DFT results

Q: What does DFT-LDA give for Ta4TiC2N3 [P3m1, trigonal]?
A: The volume per atom is 11 Å³/atom.

Task: estimate the HISS result for PtN2 [Pa-3].
Answer: volume per atom 9 Å³/atom

Task: estimate the PET-MAD-S 1.6 (machine-learned potential) result for ottemannite (Sn2S3) [Pnma] (+1.5% uniaxial strain along [010]) (remark: without LO-TO splitting).
Answer: highest-frequency Γ mode without LO–TO splitting 322 cm⁻¹

Task: estimate the r2SCAN meta-GGA result for Cd3Zn2Se2Te3 [R3m].
Answer: min. optical phonon freq. at Γ (imag. as negative) 23.95 cm⁻¹

Q: What does r2SCAN meta-GGA give for CaYAgIn [F-43m, cubic]?
A: The ρ(300 K) is 32 micro-ohm cm.

Q: What does r2SCAN meta-GGA give for In3Al2P3Sb2 [R3m] (+0.75% shear strain between [11-20] and [0001])?
A: The min. optical phonon freq. at Γ (imag. as negative) is 30.58 cm⁻¹.

Task: estimate the PBEsol+D3(BJ) result for Ag2CdGeS4 [I-42m] (+2% uniaxial strain along [100]).
Answer: computed smallest direct gap 0.505 eV
Measurements on unstrained Ag2CdGeS4 (orthorhombic, Pna2_1, Pna21) find a band gap of 2.32 eV.

Q: What does HSE06 hybrid DFT give for WMn2 [Fd-3m]?
A: The min. optical phonon freq. at Γ (imag. as negative) is -215.2 cm⁻¹.

Task: estimate the r2SCAN+SOC result for HfAu2Ga [P4/mmm].
Answer: formation energy per atom -0.3 eV atom⁻¹

Q: What does HSE06 hybrid DFT give for β-molybdenum disilicide ([1-100]–[0001] shear strain: +3.6%)?
A: The computed band gap is 0.5 eV.

Task: estimate the HSE06 hybrid DFT result for Ba3Lu4O9 [R32, rhombohedral] ((0001) plane strained biaxially by +1%).
Answer: computed smallest direct gap 4.631 eV
In the lab, unstrained Ba3Lu4O9 (R3) shows a band gap of 5.64 eV (powder, diffuse reflectance).

Task: estimate the HSE06 hybrid DFT result for silica (SiO2) [I4/m, tetragonal].
Answer: theoretical density 3.556 g/cm3, average nearest-neighbour interatomic distance 1.761 angstrom, length of lattice vector a 9.183 angstrom, unit-cell edge length c 2.662 angstrom and mean bond length between the Si site and its 6 nearest neighbours 1.777 angstrom
In experiments on SiO2 (hexagonal), the density is 2650 kg/m³ (298 K).

Q: What does DFT (PBEsol) give for TaTi4C5 [I4/m]?
A: The min. optical phonon freq. at Γ (imag. as negative) is 213.2 cm⁻¹, the e-ph resistivity at 300 K (I ∥ ab) is 13.68 micro-ohm cm, the ρ_c (phonon-limited, 300 K) is 14.13 micro-ohm cm, the electron-phonon coupling constant λ is 0.337 and the mean free path l_e of conduction electrons at 300 K is 10.61 nm.

Task: estimate the DFT (PBEsol) result for Ba2ScTaO6 [P4/mmm, tetragonal].
Answer: electron effective mass m* 0.58 m_0

Q: What does DFT (PBEsol) give for Ge3Sn3S2Se4 [P-3m1] (remark: without LO-TO splitting)?
A: The highest-frequency Γ mode without LO–TO splitting is 235 cm⁻¹.

Q: What does r2SCAN+D3(BJ) give for HfZrS4 [P2/m]?
A: The min. optical phonon freq. at Γ (imag. as negative) is 21.29 cm⁻¹.